DFT-PBE run on ScInN2 (R-3m), ε = +4.5% along [1-100], all other strain components zero (remark: doubtful) finished: hole eff. mass (directional harmonic avg.) = 0.434 m_0
PBEsol+D3 run on rutile zinc fluoride (P42/mnm) finished: calculated band gap E_g = 3.4 eV; vs experimental value: band gap 7.0 eV
DFT (LDA) run on AlGa5N6 (Amm2), at 1 GPa finished: calculated band gap E_g = 1.4 eV
DFT-PBEsol run on Li3Cu4NbO8 (C2/m), +2.4% [001] uniaxial strain finished: maximum first-shell O–neighbour separation r_max = 2.227 angstrom, mean ε_trans = -0.755 %
PET-MAD-S 1.6 (machine-learned potential) run on TaNbO5 (Pmn21), -3% uniaxial strain along [001] finished: average volume per atom = 14 Å^3/atom
DFT-PBE run on TaVO5 (Pmn21), +1.6% biaxial strain parallel to (010), zero out-of-plane strain finished: calculated band gap E_g = 1.7 eV
DFT-PBE run on rutile vanadium dioxide (P42/mnm) finished: average volume per atom = 10 Å^3/atom; vs experimental value: volume 9.77 Å³/atom (diffraction)
GW (G0W0 from PBEsol) run on ScIn2AlN4 (P3m1) finished: calculated minimum direct band gap = 1.730 eV